compound & space group & system & lab value & theory & remark & result \\
\hline
MgHg4Te5 & Cm & Ga substituting for Hg (site 3 of 4), 1 in 12 & - & GAM & doubtful: it includes the strain energy of another functional's geometry & substitutional energy -0.4 eV \\
NbMo3S4Se4 & Pmm2 & Sb substituting for Se (next to 3 Mo), 1 in 8 & - & MS-PBEl & - & DOS near E$_F$ (about ±0.4 eV) 0.473 states/eV per atom \\
Co$_2$Pd$_2$Ni & No. 160 & - & - & r2SCAN & - & net magnetic moment μ 1.0 Bohr magnetons per atom \\
Tl$_2$SeI$_4$ & No. 139 & (101) face, 17.6 Å film & - & r2SCAN & - & specific surface energy 0.1 J/m² \\
Ca$_2$Ir$_2$GaGe & No. 99 & - & - & GAM & - & volume 21 Å^3/atom \\
AmCl$_3$ & No. 176 & - & a = 7.39, c = 4.234 Å (powder, Debye-Scherrer X-ray diffraction), density = 5.78 g/cm³ & PBEsol & - & unit-cell parameter a 7.328 Å; c 4.117 Å; theoretical density 6.060 g/cm3; average distance from each atom to its closest neighbor 2.827 Å; minimum nearest-neighbour distance 2.827 Å \\
Sc$_6$FeRu$_8$Sn$_3$ & No. 162 & far pair & - & TM & - & DOS near E$_F$ (about ±0.4 eV) 0.639 states/eV per atom; spin polarization near E$_F$ -9.31 %; cell spin magnetic moment 4.859 μB; maximum local spin moment 2.327 μB \\
Ta$_2$Ge & No. 62 & (100) face, 10.2 Å film & - & r2SCAN & - & average distance from each atom to its closest neighbor 2.605 Å; film thickness t from the outermost nuclear positions 8.884 Å; minimum nearest-neighbour distance 2.525 Å \\
Au5Cu3 & P4/mmm & - & - & PBEsol & - & volume 15 Å^3/atom \\
Hf$_3$Ti$_2$S$_{10}$ & - & P substitutional on S (site 3 of 5) in a sheet, 1 in 20 & - & r2SCAN & - & unit-cell parameter a 3.552 Å; lattice parameter b 15.49 Å; thickness excluding van der Waals radii 2.924 Å; mean distance between the dopant and its 3 nearest neighbours 2.445 Å; change in the in-plane area per atom -0.715 % \\
BaInGa$_2$Ge & No. 5 & - & - & MACE-MPA-0 (machine-learned potential) & doubtful: it relaxed to a cell whose proportions differ from the given one's by over 8% & volume 26 Å^3/atom \\
FeNi$_2$ & No. 189 & neutral Fe vacancy (site 1 of 2), 27-atom cell & - & HSE06 & doubtful: the cells may be in different spin or electronic states, so their differences needn't come from the stated change & DOS near E$_F$ (about ±0.4 eV) 0.290 states/eV per atom; spin polarization near E$_F$ -18.27 %; cell spin magnetic moment 41.47 μB; maximum local spin moment 3.483 μB \\
Y$_6$PdPtAg$_4$ & No. 139 & - & - & PBEsol & - & calculated bandgap 0.0 eV \\
MgIn$_2$Ga$_9$ & No. 123 & neutral Ga vacancy (site 1 of 4), 24-atom cell & - & HSE06 & - & DOS near E$_F$ (about ±0.4 eV) 0.346 states/eV per atom \\
Sc$_3$Ir$_2$Co & No. 164 & - & - & r2SCAN & - & elastic constant C$_{13}$ 97.86 GPa; elastic constant C$_{33}$ 254.2 GPa; elastic constant C$_{44}$ 69.47 GPa; maximum local spin moment 1.356 μB; VRH Poisson's ratio 0.290; longitudinal sound speed in the polycrystalline material 5.023 km s⁻¹ \\
Sr$_2$CdO$_3$ & No. 71 & (010) face, 10.1 Å film & - & PBEsol & - & calculated bandgap 1.9 eV \\